Simulation summary

1. LaAuO2 (space group R-3m, no. 166), pressurized to 4 GPa: GGA-PBEsol lowest q = 0 optical phonon frequency ν_opt (minus sign if imaginary) 83.44 cm-1, ε∞ (isotropic average) 5.377, directionally averaged long-wavelength refractive index 2.319, ne − no -0.058
2. Mn2SnO4 (manganese orthostannate) (space group Cmmm, no. 65): AM05 net spin moment 0.00 μ_B/atom; vs experiment: Mn2SnO4 (spinel, Fd-3m): saturation moment per atom = 0.05 μB
3. B2 RhIn, (110) plane strained biaxially by +1.6%: PET-OMat-S (machine-learned potential) lowest q = 0 optical phonon frequency ν_opt (minus sign if imaginary) 140.4 cm-1
4. Hf3C (space group Immm, no. 71), in the Ti3C lattice: HSEsol calculated band-gap energy 0.00 eV
5. ScTiRh (space group P-62m): r2SCAN+SOC E_f -0.66 eV per atom
6. MgZn2S2Te (space group P3m1, no. 156): HSE06 calculated band-gap energy 1.50 eV
7. CaAgP (space group P63/mmc, no. 194): HSE06 E_f -0.80 eV per atom
8. TiNi4Al5 (space group P4/mmm, no. 123), in the CoNi4Al5 lattice: OFR2 density of states within about 0.2 eV of the Fermi energy 0.440 states/eV per atom
9. Ta2NbC2Si (space group I4mm): vdW-DF3-opt2 density of states within about 0.2 eV of the Fermi energy 0.283 states/eV per atom
10. CsTlI2 (space group R3m, no. 160): DD-r2SCANH calculated band-gap energy 4.82 eV
11. CoBi2O6 (space group P-31m, no. 162): r²SCAN theoretical density 8.417 g/cm3, length of lattice vector a 5.454 Å
12. RuSi (ruthenium monosilicide) (space group Pnma, no. 62), in the PtSi lattice: HISS calculated band-gap energy 0.00 eV; vs experiment: unstrained RuSi (P213): band gap = 0.31 eV (activated resistivity)
13. Y2GeO5 (yttrium oxyorthogermanate) (space group Cmc21, no. 36): MACE-MPA-0 (machine-learned potential) E_f -2.98 eV per atom
14. Ir4As4Se3S (space group R3, no. 146): SCAN+rVV10 hole eff. mass (directional harmonic avg.) 0.444 m0
15. β-plumbous oxide (space group Pbcm, no. 57), (100) plane strained biaxially by +1%: r2SCAN+rVV10 (remark: without LO-TO splitting) highest Γ-point phonon frequency 445 cm-1
16. La2YFe3Si6 (space group C2/m, no. 12), sheared by +1.12% between the [100] and [010] axes: PET-OMAD-S (machine-learned potential) lowest q = 0 optical phonon frequency ν_opt (minus sign if imaginary) 21.24 cm-1
17. Rb2NaLiSe2 (space group P-4m2): r²SCAN κl,avg (300 K) 0.974 W/m-K, in-plane (⊥ c) lattice thermal conductivity at 300 K 1.029 W/m-K, lattice thermal conductivity in the c direction at 300 K 0.865 W/m-K, average lattice thermal conductivity of the isotopically pure crystal at 300 K 0.979 W/m-K
18. Sc2AgZn (space group P4/mmm): SCAN (remark: doubtful: it includes the strain energy of another functional's geometry) E_f -0.44 eV per atom
19. BaAlSn (space group P-6m2, no. 187): GGA-PBEsol lowest q = 0 optical phonon frequency ν_opt (minus sign if imaginary) -39.33 cm-1
20. CdGa2Se2 (space group R-3m, no. 166): LDA hole eff. mass (directional harmonic avg.) 0.481 m0
21. CsGeAs (space group P3m1, no. 156): SCAN+rVV10 calculated band-gap energy 0.26 eV
22. NbTiN2 (space group Pmc21, no. 26), in the NbMoN2 lattice: AM05 density of states within about 0.2 eV of the Fermi energy 0.618 states/eV per atom
23. Cu4Cd2SiGeS8 (space group Pm, no. 6): r²SCAN hole eff. mass (directional harmonic avg.) 0.597 m0, highest Γ-point phonon frequency of the simulation cell 502.9 cm-1, E_mix (ref. Cu2CdSiS4 and Cu2CdGeS4, both Pmn21) 0.730 meV/atom
24. Ta2Au2In (space group I4/mmm): BEEF-vdW density of states within about 0.2 eV of the Fermi energy 0.842 states/eV per atom
25. FeN2 (iron pernitride) (space group Pnnm, no. 58): HSE06 net spin moment 0.00 μ_B/atom
26. MgCd3Te4 (space group I-42m, no. 121): r²SCAN (remark: without LO-TO splitting) highest Γ-point phonon frequency 246 cm-1
27. RbNaCd2P2 (space group P4mm, no. 99), in the RbNaMg2P2 lattice: r²SCAN (remark: without LO-TO splitting) highest Γ-point phonon frequency 264 cm-1
28. V2WRu (space group Fm-3m), at 3 GPa: r2SCAN+SOC density of states within about 0.2 eV of the Fermi energy 0.425 states/eV per atom, average vF 2.804 10⁵ m/s
29. PtGe (platinum monogermanide) (space group C2/m, no. 12), pressurized to 2 GPa: HSE06 cell volume per atom 17.7 Å³/atom; vs experiment: PtGe (Pnma) at ambient pressure: volume = 16.14 Å³/atom (diffraction)
30. Y3CuZn2 (space group P4/mmm, no. 123): HISS lowest q = 0 optical phonon frequency ν_opt (minus sign if imaginary) 77.70 cm-1
31. Mg2AgAlTe4 (space group I-42m): PET-OMAD-S (machine-learned potential) lowest q = 0 optical phonon frequency ν_opt (minus sign if imaginary) 40.59 cm-1
32. TlSnF3 (space group R-3, no. 148): rVV10 E_f -2.20 eV per atom